First-principles data

1. K4SeS4 [P-43m]: MACE-MPA-0 (machine-learned potential) average volume per atom 31.8 A^3/atom
2. PtNi5 [C2/m]: DFT-PBEsol average volume per atom 11.3 A^3/atom
3. AlBN2 [P3m1]: DFT (r2SCAN) average volume per atom 8.2 A^3/atom
4. monoclinic GeSi₂C₂Sn [Cm, No. 8]: DFT-PBEsol average volume per atom 15.0 A^3/atom
5. orthorhombic PtPdGeSi [Pmn2₁, No. 31]: PET-MAD-S 1.6 (machine-learned potential) average volume per atom 15.6 A^3/atom
6. trigonal Hf₃Ru₃BiAs₂ [P3, No. 143]: DFT (LDA) average volume per atom 16.8 A^3/atom
7. rhombohedral IrCo₆ [R3̄, No. 148]: SevenNet-l3i5 (machine-learned potential) average volume per atom 11.3 A^3/atom
8. orthorhombic PtPb₄ [Ccce, No. 68]: DFT-PBEsol average volume per atom 27.0 A^3/atom; vs observed: PtPb4 (P4/nbm): volume = 26.55 Å³/atom (diffraction)
9. SnPb3Ge2Si2 [Fmm2]: PET-OMAD-S (machine-learned potential) (remark: doubtful: it relaxed to a cell whose proportions differ from the given one's by over 8%) average volume per atom 29.7 A^3/atom
10. 3R-molybdenum disulphide: PBE+D3(BJ) average volume per atom 17.2 A^3/atom; vs observed: volume = 17.68 Å³/atom (diffraction)
11. Al3GaSb2As2 [Cmm2]: DFT-PBEsol average volume per atom 25.9 A^3/atom
12. orthorhombic Al₆Sb₄AsP [C222, No. 21]: DFT-PBE average volume per atom 27.3 A^3/atom
13. Mg3Li2Au [P-3m1]: DFT-PBEsol average volume per atom 17.9 A^3/atom
14. BC8 germanium: PET-OMat-S (machine-learned potential) average volume per atom 21.8 A^3/atom; vs observed: Ge (Fd-3m): volume = 22.64 Å³/atom (298 K, diffraction)
15. trigonal Pt₄Se₄Te₃S [P3m1, No. 156]: PBE+D3(BJ) average volume per atom 21.1 A^3/atom
16. rhombohedral ScAlO₃ (scandium aluminate) [R3c, No. 161]: DFT-PBEsol average volume per atom 9.8 A^3/atom; vs observed: ScAlO3 (Pnma): volume = 9.30 Å³/atom (diffraction)
17. wurtzite aluminum phosphide [P6₃mc, No. 186]: DFT-PBE average volume per atom 20.9 A^3/atom
18. trigonal ZnSiN₂ (zinc silicon nitride) [P3m1, No. 156]: PET-MAD-S 1.6 (machine-learned potential) average volume per atom 10.4 A^3/atom
19. orthorhombic PtNiSi₂ [Pmn2₁, No. 31]: DFT-PBEsol average volume per atom 13.4 A^3/atom
20. cubic LiZn [Pm3̄m, No. 221]: PET-OMat-S (machine-learned potential) average volume per atom 14.7 A^3/atom; vs observed: LiZn (Fd-3m): volume = 15.14 Å³/atom (diffraction)
21. α-titanium tribromide: PBE+D3(BJ) average volume per atom 26.6 A^3/atom; vs observed: volume = 28.21 Å³/atom (diffraction)
22. rhombohedral GeBi₂Te₄ [R3m, No. 160]: rVV10 average volume per atom 34.3 A^3/atom; vs observed: GeBi2Te4 (R-3m): volume = 29.61 Å³/atom (diffraction)
23. monoclinic W₂S₃Se [Cm, No. 8]: rev-vdW-DF2 average volume per atom 18.6 A^3/atom
24. hexagonal RuIr [P6̄m2, No. 187]: DFT-PBE average volume per atom 14.1 A^3/atom